Formula; Symmetry; observed; Method; Remark; Result
B11 TiAg; P4/nmm; a = 4.11 Å (tP4); vdW-DF3-opt2; -; "lattice parameter a 2.892 Å; c 8.101 Å"
scandium orthoaluminate perovskite; Pnma; shear modulus = 140 GPa (perovskite, isotropic aggregate); rVV10; -; "rigidity modulus μ of the isotropic aggregate 116 GPa; aggregate Young's modulus 293 GPa; effective isotropic Poisson ratio 0.264; elastic constant C11 418 GPa; elastic constant C12 147 GPa; elastic constant C13 126 GPa"
indium(III) antimonide-I; -; C44 = 30.19 GPa (zincblende, single crystal, 298 K, adiabatic); optB88-vdW; -; "elastic constant C33 54.4 GPa; elastic constant C44 25.0 GPa; elastic constant C66 25.0 GPa"
KCu3S2; C2/m; band gap = 1.46 eV (powder, UV-vis absorption); r2SCANh; -; calculated VBM–CBM gap 1.43 eV
sillenite-type Bi12GeO20; -; -; HSE06+D3; -; formation energy per atom -1.26 eV per atom
hexavanadium tridecaoxide; C2/m; volume = 11.49 Å³/atom (diffraction); rVV10; -; atomic volume 11.8 Å^3/atom
α-tin(II) sulfide; Pnma; longitudinal speed of sound = 3715 m/s (ultrasonic pulse echo), transverse speed of sound = 1701 m/s (ultrasonic pulse echo), Debye temperature = 270 K (orthorhombic, 80 K); DFT (PBE); -; "longitudinal sound velocity 3.06 km/s; vT 1.83 km/s; Debye temp. 200 K"
diamond cubic Si; Fd-3m; "shear modulus = 66.5 GPa, Young's modulus = 169 GPa (diamond, 298 K, in the (111) plane), Poisson's ratio = 0.22 (polycrystal, polysilicon), C11 = 166 GPa (diamond, single crystal, pure), C12 = 64 GPa (single crystal, 300 K), C13 = 63.9 GPa (single crystal, literature standard; sample axes, axes 1 and 2 not cube axes)"; BEEF-vdW; -; "rigidity modulus μ of the isotropic aggregate 65.2 GPa; aggregate Young's modulus 158 GPa; effective isotropic Poisson ratio 0.209; elastic constant C11 157 GPa; elastic constant C12 57.1 GPa; elastic constant C13 57.1 GPa"
trichromium dicarbide; Pnma; a = 5.54, b = 2.833, c = 11.494 Å (diffraction, on the paper's own axes); optB88-vdW; -; "lattice parameter a 5.483 Å; lattice parameter b 2.794 Å; c 11.449 Å"
cubic lutetium(III) oxide; -; shear modulus = 69.31 GPa (Mn2O3 type, polycrystal, 293 K, 96% dense, resonance), Young's modulus = 180 GPa (cubic), Poisson's ratio = 0.3 (ceramic); r2SCAN+D4; -; "rigidity modulus μ of the isotropic aggregate 75.2 GPa; aggregate Young's modulus 196 GPa; effective isotropic Poisson ratio 0.303; elastic constant C11 250 GPa; elastic constant C12 123 GPa; elastic constant C13 123 GPa"
PrRu4P12; Im-3; -; revPBE; -; "elastic constant C33 285 GPa; elastic constant C44 101 GPa; elastic constant C66 101 GPa"
calcium silicon nitride; Pbca; -; MS2; -; formation energy per atom -1.28 eV per atom
AlB2-type chromium diboride; P6/mmm; -; HSE06+D3; -; magnetic moment 0.75 Bohr magnetons per atom
PbO-type iron monotelluride; -; -; HSEsol; -; formation energy per atom -0.25 eV per atom
LiF; Fm-3m; highest zone-centre phonon = 305.2 cm⁻¹; MS2; without LO-TO splitting; highest-frequency Γ mode without LO–TO splitting 304 1/cm
CePt2; Fd-3m; -; r2SCAN+D3; -; magnetic moment 0.33 Bohr magnetons per atom